Computed values

When the SrAg2Te2(10-11) surface (P-3m1, trigonal) (d_slab = 3.5 Å) is calculated with r2SCAN meta-GGA, the valence band maximum below the vacuum level is 4.3 eV. We ran GGA-PBEsol on V_As^{0} (site 1 of 5) in InAl5As5Sb (Cm, monoclinic) (36 atoms per supercell, pure elements as reference) (remark: doubtful) and found that its formation energy E_f is 3.4 eV. When InAlS3 (Cmc2_1, orthorhombic) is calculated with r²SCAN+rVV10, the atomic volume is 22 Å3/atom. When the (11-20) surface of BaYPt2P2 (P-3m1) (10.3 Å film) is calculated with r2SCAN meta-GGA, the near-Fermi-level density of states (DOS, window half-width ≈ 0.2 eV) is 0.467 states/eV per atom. We ran DFT-LDA on V_Ge^{0} (next to 2 C and 2 Si) in ordered Ge2.5Si4.5C (Pmm2, orthorhombic) (32 atoms per supercell, pure elements as reference) (remark: doubtful: it includes the strain energy of another functional's geometry) and found that its formation energy E_f is 2.9 eV. We ran PBEsol+D3(BJ) on the MgH2OCl2(0 0 1) surface (Pnma, orthorhombic) (d_slab = 5.6 Å) and found that its CBM depth below vacuum is 1.3 eV. When a neutral Se vacancy (site 3 of 5) in a sheet of Hf3Zr2Se10 (30-atom cell) is calculated with HSEsol (remark: doubtful: the k-mesh, or the interpolation on it, may be too coarse), the net spin magnetization integrated over the cell is 0.000 μB and the maximum local spin moment is 0.000 μB. When Mg4ZnSTeSe3 (P1) is calculated with GGA-PBEsol, the directionally averaged hole effective mass (harmonic mean) is 0.531 m_e, the optical transition energy (median) is 5.544 eV and the mixing enthalpy with respect to P1 Mg4ZnSSe4 and P1 Mg4ZnSTe4 is 13.61 meV atom⁻¹. When RhSbSe4 (C2/m, monoclinic) is calculated with r2SCAN meta-GGA (remark: doubtful: it includes the strain energy of another functional's geometry), the formation energy is -0.4 eV/atom. When SrRuNiO6 (P312, trigonal) is calculated with SevenNet-l3i5 (machine-learned potential), the GH is 38.41 GPa, the isotropic Young's modulus in the Voigt–Reuss–Hill (VRH) scheme is 101.8 GPa, the elastic modulus C11 is 187.8 GPa, the elastic modulus C12 is 96.36 GPa, the elastic modulus C13 is 57.01 GPa and the elastic modulus C33 is 117.1 GPa. We ran MACE-MPA-0 (machine-learned potential) on Sc5Bi4Te (I4/m, tetragonal) and found that its elastic modulus C44 is 27.62 GPa, its Poisson's ratio (Hill) is 0.245, its polycrystalline P-wave velocity is 3.857 km/s, its polycrystalline transverse sound velocity is 2.243 km/s and its elastic Debye temperature θD is 246.9 K. When vacancy-ordered double perovskite rubidium hexachlorostannate (Fm-3m, cubic) is calculated with HSE06 hybrid DFT, the atomic volume is 31 Å3/atom. In experiments on it, the volume is 28.94 Å³/atom (diffraction). When CuZnTe2 (P3m1, trigonal) is calculated with PBEsol+D3(BJ), the near-Fermi-level density of states (DOS, window half-width ≈ 0.2 eV) is 0.495 states/eV per atom and the average band velocity magnitude at EF is 4.677 10⁵ m/s. We ran GGA-PBEsol on V_Ti^{0} in ordered Zr0.5Ti1.5C (P-3m1, trigonal) (36 atoms per supercell, pure elements as reference) and found that its formation energy E_f is 4.6 eV. When a neutral W vacancy in Ta5W2 (R-3m) (28-atom cell) is calculated with GGA-PBEsol, the near-Fermi-level density of states (DOS, window half-width ≈ 0.4 eV) is 0.966 states/eV per atom. When Cu7GaAl4 (P-1) is calculated with HSE06 hybrid DFT, the near-Fermi-level density of states (DOS, window half-width ≈ 0.4 eV) is 0.181 states/eV per atom. When Ti2RuSi2 (P4/mbm) is calculated with r2SCAN meta-GGA, the near-Fermi-level density of states (DOS, window half-width ≈ 0.2 eV) is 0.552 states/eV per atom. When the indium antimonide(1 1 0) surface (P4_2/mnm, tetragonal) (d_slab = 8.4 Å) is calculated with PET-OMAD-S (machine-learned potential), the specific surface energy is 0.9 J/m². We ran MACE-MPA-0 (machine-learned potential) on Sn_Sb in Cu3SbTe4 (Pmn2_1, orthorhombic) (site fraction 1/4) and found that its substitution energy E_sub is -0.7 eV. We ran PET-OMAD-S (machine-learned potential) on MoPd8 (I4/mmm, tetragonal) and found that its formation energy is -0.1 eV/atom. When TiVGe (P4/nmm, tetragonal) is calculated with MVS, the near-Fermi-level density of states (DOS, window half-width ≈ 0.2 eV) is 0.535 states/eV per atom. We ran GGA-PBEsol on scandium niobate (I4_1/a, tetragonal) and found that its formation energy is -3.2 eV/atom. We ran r2SCAN meta-GGA on Mg3RuRh2Sn3 (P-62m, hexagonal) and found that its near-Fermi-level density of states (DOS, window half-width ≈ 0.4 eV) is 0.450 states/eV per atom. When Pb3CdS2Se2 (R-3m) is calculated with r²SCAN+SOC, the theoretical band-gap energy is 0.4 eV. We ran rVV10 on Sb_Bi in tetradymite-type Bi2Te2Se (R-3m, rhombohedral) (site fraction 1/14) and found that its substitution energy E_sub is 0.3 eV. When In_Sc in ScTe2 (C2/m, monoclinic) (site fraction 1/10) is calculated with HSE06 hybrid DFT (remark: doubtful: the cells may differ in a second way, such as a distortion that only some of them made, so their differences needn't come from the stated change), the near-Fermi-level density of states (DOS, window half-width ≈ 0.4 eV) is 0.088 states/eV per atom. When a sheet of Pt3TeS4Se is calculated with HSE06 hybrid DFT, the unit cell dimension a is 6.274 angstrom and the thickness excluding van der Waals radii is 2.713 angstrom. When a (10-10) film of Mn2Ge (thickness ≈ 14 Å, Ni substituted for the outermost Mn) is calculated with HSEsol, the magnetic moment per atom is 2.1 Bohr magnetons per atom. When Mg4Zn4SeTe7 (Pmm2, orthorhombic) is calculated with BLYP, the atomic volume is 33 Å3/atom. When a neutral Ir-on-Sc antisite in Sc6IrO12 (R-3) (38-atom cell) is calculated with HSE06 hybrid DFT, the theoretical maximum bandgap in the neighbourhood of the Fermi energy is 1.361 eV, the theoretical electronic gap between occupied and empty levels is 0.896 eV, the net spin magnetization integrated over the cell is 4 μB and the maximum local spin moment is 1.331 μB. When the (001) surface of rock-salt SrS (Fm-3m) (12.0 Å film) is calculated with r2SCAN meta-GGA, the valence band maximum below the vacuum level is 4.7 eV. When Sr2PtCu3As4 (P-4m2, tetragonal) is calculated with DFT-LDA, the near-Fermi-level density of states (DOS, window half-width ≈ 0.4 eV) is 0.394 states/eV per atom.